According to DFT-PBEsol, Pb3CaSe2S2 [P4/mmm] has a C44 of 18.79 GPa.
According to DFT-PBEsol, SnSiO4 [Cmmm] (under biaxial strain of +2.4% in the (001) plane, other dimensions fixed) has an average nearest-neighbour interatomic distance of 1.875 Å, a distance from oxygen to the closest atom in its first coordination shell of 1.821 Å and a longest center-to-vertex distance in the O coordination polyhedron of 2.316 Å.
At the DFT-PBEsol level, Ni3Pt2Ge2Si3 [P3m1] (P = 12 GPa) shows a near-Fermi-level density of states (DOS, window half-width ≈ 0.2 eV) of 0.423 states/eV per atom.
At the DFT (LDA) level, VTiSi2 [Pmmm] shows a length of lattice vector a of 3.387 Å, a cell length b of 3.746 Å, a c of 4.114 Å, a crystallographic density D_x of 4.930 g cm⁻³ and an average nearest-neighbour interatomic distance of 2.525 Å.
At the DFT-PBEsol level, zinc metasilicate (ZnSiO3) [Ibam] shows an average volume per atom of 14.1 Å3/atom. As measured, ZnSiO3 (C2/c) has a volume of 11.05 Å³/atom (diffraction).
According to HSE06@PBE, ilmenite-type MgGeO3 [R-3] has a computed min. direct gap of 5.459 eV. In experiments on MgGeO3 (Pbca), the optical gap is 5.68 eV (polycrystal, 295 K, diffuse reflectance).
At the DFT-PBEsol level, Hg2STe [P-4m2] (under uniaxial strain of +1.5% in the [001] direction) shows a length of lattice vector a of 4.368 Å, a c of 6.277 Å, a crystallographic density D_x of 7.778 g cm⁻³, an average nearest-neighbour interatomic distance of 2.644 Å, a distance from mercury to the closest atom in its first coordination shell of 2.596 Å and a longest center-to-vertex distance in the Hg coordination polyhedron of 2.789 Å.
According to DFT-r2SCAN, GaBN2 [P-4m2] has an isotropic aggregate V_S of 5.845 km s⁻¹ and an elastic Debye temperature θ_D of 946.4 K.
At the DFT-r2SCAN level, CoPdMn2 [Pmmm] (remark: not the ground state; doubtful: it includes the strain energy of another functional's geometry) shows a formation energy of 0.17 eV atom⁻¹.
At the DFT-r2SCAN level, Al2CoRu [P21] shows a near-Fermi-level density of states (DOS, window half-width ≈ 0.2 eV) of 0.621 states/eV per atom.
At the PBE+D3(BJ) level, ZnCu2Cl6 [C2/m] shows an average volume per atom of 20.6 Å3/atom.
At the DFT-PBEsol level, R8 Ge [R-3] (+1% biaxial strain in the (0001) plane) shows a near-Fermi-level density of states (DOS, window half-width ≈ 0.2 eV) of 0.152 states/eV per atom.